hexagonal Sn₃AgZr₅ (space group P6₃/mcm, no. 193), Cd replacing Ag, 1 in 4 by r²SCAN+SOC => density of states within about 0.4 eV of the Fermi level 0.696 states/eV per atom
monoclinic Mg₆Se₄TeS (space group Cm, no. 8) by PBEsol => volume 26.6 Å³ per atom
tetragonal Ni₃Pt (space group I4/mmm, no. 139) by EAM (force field) => volume 11.5 Å³ per atom
Sr₂Sb₂Te, (101) surface slab, about 12 Å thick (on the ordered crystal's own axes), with Nb for the outermost Sb by PBEsol => calculated band gap 0.00 eV
monoclinic V₂Ta₂C₃ (space group C2/m, no. 12) by PET-OMAD-S (machine-learned potential) => energy of formation -0.68 eV per atom
hexagonal Al₃CoTa₂ (space group P6₃/mmc, no. 194) by PBEsol+SOC => density of states within about 0.4 eV of the Fermi level 0.679 states/eV per atom
Mg4Rh2AuCu (space group R-3m), neutral Au vacancy, 32-atom cell, from the pure elements by r²SCAN+SOC (remark: doubtful: it includes the strain energy of another functional's geometry) => defect formation energy 1.56 eV
orthorhombic SnSTe (space group Pmc2₁, no. 26) by TASK => density of states within about 0.4 eV of the Fermi level 0.116 states/eV per atom
tetragonal RhIrBaP₂ (space group I4̄m2, no. 119), neutral Ir vacancy defect, 25-atom cell, from the pure elements by r²SCAN+SOC => defect formation energy 1.56 eV
CuAuAg7 (space group P312) by r2SCAN => transverse speed of sound in a polycrystal 1.558 km/s, elastic Debye temperature 205.1 K
rhombohedral TlLuPo₂ (space group R3̄m, no. 166), (112̄0) face, 6.6 Å film by WC => calculated smallest direct gap 0.565 eV
orthorhombic Y₂SSe₂ (space group Cmcm, no. 63), neutral Y vacancy defect (6-fold site), 30-atom cell, from the pure elements by PET-OMat-S (machine-learned potential) (remark: doubtful: the cell, or its vacuum, may be too small for this result) => defect formation energy 6.48 eV
orthorhombic MoW₃Si₈ (space group Cmmm, no. 65), neutral W vacancy defect (site 1 of 2), 24-atom cell by r2SCAN => density of states within about 0.4 eV of the Fermi level 0.185 states/eV per atom
TaMoReSe6 (space group Cm) by r²SCAN+D3(BJ) => volume 20.7 Å³ per atom
trigonal Fe₅MnGe₃ (space group P3̄1m, no. 162), Ti replacing Mn (8-fold site), 1 in 4 by PBEsol (remark: doubtful) => lattice constant a 6.952 Å, lattice constant c 4.934 Å, mean distance from the doped site to its 8 nearest neighbours 2.584 Å, change in volume per atom 1.882 %
tetragonal IrMgGe (space group P4/nmm, no. 129), (100) face, 6.1 Å film by HSE12 => calculated band gap 0.00 eV
Ag2In2SiSe6 (space group Cc), Pb substituting for In (site 1 of 2), 1 in 8 by PBEsol (remark: doubtful: the moment doesn't fit the electron count, so bands are partly filled on this k-mesh) => calculated widest gap near the Fermi level 0.355 eV, calculated gap between filled and empty levels 0.000 eV [measured: undoped Ag2In2SiSe6 (Cc): band gap = 1.76 eV (100 K, optical absorption edge)]
hexagonal ZnLaMg (space group P6̄2m, no. 189), (101̄0) face, 19.1 Å film by r2SCAN => surface energy 1.05 J/m²
SrPd2In (space group P63/mmc), (10-10) surface, 11.9 Å film by PBEsol => surface energy 1.18 J/m²
orthorhombic PdPt₃W₂ (space group Pmm2, no. 25) by r2SCAN => energy of formation -0.29 eV per atom
K7NaO4 (space group Imm2) by HSE06 => energy of formation -0.97 eV per atom
TaS2H (space group R3m), sheet, 2 layers by LDA => electron affinity 4.38 eV
rhombohedral KO₃I, (112̄0) face, 9.2 Å film by PBEsol+D3(BJ) (remark: doubtful: it includes the strain energy of another functional's geometry) => surface energy 0.44 J/m²
LiNbO3-type zinc metastannate, Ir replacing Sn, 1 in 8 by MS0 (remark: doubtful: it includes the strain energy of another functional's geometry) => substitution energy 4.27 eV
ZrNbNiP (space group P21/m), (010) surface, 7.1 Å film by r2SCAN => density of states within about 0.2 eV of the Fermi level 0.920 states/eV per atom
orthorhombic AuTiHfN (space group Cmcm, no. 63) by r2SCAN => lattice constant a 3.119 Å, lattice constant b 17.02 Å, lattice constant c 4.319 Å, density 12.67 g/cm³, mean distance to the nearest neighbour 2.279 Å, shortest distance between two atoms 2.095 Å
trigonal Zn₂Ag₂CaBa (space group P3̄m1, no. 164), (112̄0) face, 9.3 Å film by r2SCAN => density of states within about 0.2 eV of the Fermi level 0.582 states/eV per atom
CoPt2Ni (space group R-3m), (11-20) surface, 6.7 Å film by vdW-DF-cx => net moment 0.85 μB per atom
orthorhombic NiIr₂Ca₂ (space group Immm, no. 71), (100) face, 6.5 Å film by r2SCAN => mean distance to the nearest neighbour 2.634 Å, distance between the film's outermost nuclei 4.661 Å, shortest distance between two atoms 2.367 Å
tetragonal W₈Ti (space group I4/mmm, no. 139), (110) face, 13.4 Å film by v2-sregTM => work function 4.93 eV
cubic V₄ZrHf (space group F4̄3m, no. 216), neutral antisite Hf on the vanadium sublattice, 24-atom cell, from the pure elements by MS-B86bl (remark: doubtful: it includes the strain energy of another functional's geometry) => defect formation energy 0.62 eV
trigonal ScBaP₂O₈ (space group P3̄m1, no. 164), neutral P vacancy defect, 36-atom cell by r2SCAN => mean outward shift of the defect site's first shell of neighbours -0.271 Å, largest shift of a host atom 0.644 Å